Computed values

At the PBEsol+D3 level, the (110) surface of KI [Pm-3m] (9.2 Å film) shows a computed smallest direct gap of 2.856 eV. Experimentally, bulk KI (rocksalt, Fm-3m) has a band gap of 6.3 eV (80 K, direct, Γ15(3/2)-Γ1 interband threshold, optical absorption).
At the GGA-PBEsol level, the (10-10) surface of wurtzite GaSb [P63mc] (14.9 Å film) shows a computed smallest direct gap of 0.549 eV. In the lab, GaSb (P63mc) shows a band gap of 0.84 eV (nanostructure, monochromated valence EELS onset).
According to HSE, the (11-20) surface of K2CdZnBi2 [P-6m2] (4.8 Å film) has a computed smallest direct gap of 1.502 eV.
According to HSE, the (010) surface of In2AlAs2Sb [Imm2] (4.3 Å film) has a computed smallest direct gap of 1.683 eV.
According to RPBE, the (11-20) face of LiGaTe2 (lithium gallium telluride) [R3m] (8.7 Å thick layer) has a computed smallest direct gap of 1.214 eV. In the lab, bulk LiGaTe2 (chalcopyrite, I-42d) shows a band gap of 2.31 eV.
According to HSE, InAl2P2As [Imm2] has a computed smallest direct gap of 1.904 eV.
According to LDA, Al5GaN6 [P31m] has a computed smallest direct gap of 3.933 eV.
According to GGA-PBEsol, the (110) surface of chalcopyrite CuInS2 [I-42d] (7.9 Å film) has a computed smallest direct gap of 0.650 eV. When bulk CuInS2 (chalcopyrite, I-42d) is measured, the band gap is 1.53 eV (single crystal, 300 K, spectroscopic ellipsometry).
According to r2SCAN+D3(BJ), a two-dimensional crystal of BiAsSe2Te [R3m] (3 ML) has a computed smallest direct gap of 0.645 eV.
At the HSE06@PBE level, the (110) face of 3C-silicon carbide (6.2 Å film with H-terminated surfaces) shows a computed smallest direct gap of 3.448 eV. As measured, bulk SiC (3C, F-43m) has a smallest direct gap of 6.0 eV (298 K).
At the HSE06@PBE level, a two-dimensional crystal of r-boron nitride (3 ML) shows a computed smallest direct gap of 5.811 eV. When BN (hexagonal (layered), P63/mmc) is measured, the smallest direct gap is 6.42 eV (film, 300 K, photocurrent excitation spectroscopy).
At the GGA-PBE level, the (010) surface of GeSi2N4 [P21/m] (6.0 Å film) shows a computed smallest direct gap of 1.548 eV.